First-principles data

crystal  space group  case  theory  result  observed
cubic AlSi31(3 2 1) surface  I-43m  -  r²SCAN  surface formation energy 1.57 J m⁻²  -
β-Ga2O3  -  Li on the Ga site  r2SCAN, against HSE06's band edges  ionization energy of the deepest defect level, measured from the nearer band edge 1.95 eV  -
wurtzite GaN  P63mc  -  r2SCANh  computed min. direct gap 3.13 eV; computed Eg^SOC 3.12 eV; density ρ 6.16 g/cm³; decomposition energy (negative if stable) -668 meV/atom  band gap 3.4 eV (hexagonal), band gap 3.42 eV (wurtzite, 300 K), density 6.15 g/cm³ (wurtzite)
Y2SbSe  P4/mmm  -  r2SCAN+rVV10  density ρ 5.88 g/cm³; decomposition energy (negative if stable) 15 meV/atom; cohesion energy 5.27 eV/atom; DOS(EF) 0.34 per eV per atom  -
tetragonal TaNi3  -  -  r2SCAN+rVV10  shear modulus 108 GPa; E-modulus 283 GPa  -
cubic FeSi31  I-43m  -  r²SCAN  density ρ 2.38 g/cm³; cohesion energy 4.59 eV/atom  -
Zr2ON2  C2/m  Sb on Zr's site  the study of a defect (r2SCAN, against HSE06's band edges, with one trapped carrier's self-interaction removed)  ΔHf of the defect at EF = E_VBM + Eg/2 in its most favorable growth limit 2.04 eV; photon energy ħω_max at the maximum of the defect emission band 1.69 eV; classical capture barrier height in the configuration coordinate diagram 0.99 eV  -
Zn3Ta2O8  C2/c  -  r²SCAN  computed min. direct gap 4.24 eV  band gap 4.5 eV (powder, UV-Vis diffuse reflectance)